## In₄Ga₂P₃As₃ in Cm, no. 8, ε_[001] = -2.25%, uniaxial
DFT-PBE results
calculated lowest direct bandgap: 0.304 eV

## CuTe₂I in P2₁/c, no. 14
DFT (r2SCAN) results
calculated lowest direct bandgap: 1.015 eV
experiment: optical gap 1.2 eV (single crystal, 298 K, spectral reflectance)

## Ga₃AlP₃As in Cm, no. 8
GW (G0W0@PBE) results
calculated lowest direct bandgap: 2.294 eV

## cubic SrTiO₃ in Pm-3m, no. 221
hybrid DFT (HSE06) results
calculated lowest direct bandgap: 3.583 eV
experiment: smallest direct gap 3.75 eV (cubic perovskite)

## SnGeO4 in Cmmm, +1% biaxial strain in the (001) plane
PBEsol+D3(BJ) results
calculated lowest direct bandgap: 0.382 eV

## alpha-GeSe, ε_[001] = +0.75%, uniaxial
hybrid DFT (HSE06) results
calculated lowest direct bandgap: 1.423 eV
experiment: unstrained GeSe (Pnma): smallest direct gap 1.15 eV (single crystal, room-temperature absorption)

## Sc₂GaAlO₆ in R3, no. 146
DFT (LDA) results
calculated lowest direct bandgap: 4.494 eV

## AuBr in I4₁/amd, no. 141, at p = 2 GPa
hybrid DFT (HSE06) results
calculated lowest direct bandgap: 2.008 eV